Experimentally, Mg0.5Zn0.5O (alloy) has a band gap of 4.5 eV (film). At the PBEsol+D3 level, rhombohedral ordered Mg0.5Zn0.5O (R3m) (under biaxial strain of +1.2% in the (10-10) plane) shows a calculated electronic band gap of 1.5 eV.

According to r2SCAN, Cd7S2Se2Te3 (R3m) (on the lattice of Hg7S2Se2Te3) has a calculated electronic band gap of 0.4 eV.

At the r2SCAN level, Hf5Ru3 (P4/mmm) shows a ρ_calc of 13.79 g/cm³, a mean nearest-neighbor separation of 2.798 Å, a cell length a of 3.241 Å, a lattice constant c of 13.71 Å and a mean distance between the Hf site and its first-shell neighbors of 3.054 Å.

At the GFN1-xTB (tight binding) level, rhombohedral NbSi3C4 (R3m) shows an electronic density of states near the Fermi level (within about 0.2 eV) of 0.587 states/eV per atom.

At the PBEsol+DMFT level, rhombohedral Sn2ZnCrO6 (R3) shows a maximum PM-phase persistent d-shell moment of 2.968 Bohr magnetons and an instantaneous d-shell moment (maximum over sites) of 3.097 Bohr magnetons.

According to r2SCAN, CsRbK2Au2Sb2 (Pm) has a static dielectric constant of 12.

Experimentally, Au0.5Pt0.5 (alloy) has a band gap of 0 eV (metallic, no gap). At the HSE06 level, AuPt (P-6m2) shows a calculated electronic band gap of 0.0 eV.

At the rVV10+U level, orthorhombic ordered GdP0.75Sb0.25 (Cmmm) shows an electronic density of states near the Fermi level (within about 0.2 eV) of 0.129 states/eV per atom, a spin polarization near E_F of 13.18 % and a maximum local spin moment of 6.866 Bohr magnetons.

Measurements on PdK2F6 (P-3m1) find a = 5.717, c = 4.667 Å (diffraction). According to r2SCAN, trigonal PdK2F6 (P-3m1) has a cell length a of 5.709 Å, a lattice constant c of 4.616 Å, a ρ_calc of 3.805 g/cm³ and a mean nearest-neighbor separation of 2.119 Å.

At the r²SCAN+D3(BJ) level, monoclinic ordered In0.5Ga0.5I3 (C2) shows a V/N of 38 Å^3/atom.

At the r2SCAN level, rhombohedral GaIn3Mg2O8 (R-3m) (biaxially strained by -3.6% in the (11-20) plane, cell otherwise fixed) shows a mean nearest-neighbor separation of 1.985 Å, a minimum first-shell distance around O of 1.903 Å and a longest center-to-vertex distance in the O coordination polyhedron of 2.143 Å.

At the LDA+SOC level, NbRu4Mo (P-6m2) (on the lattice of NbW4Mo) shows a calculated electronic band gap of 0.0 eV.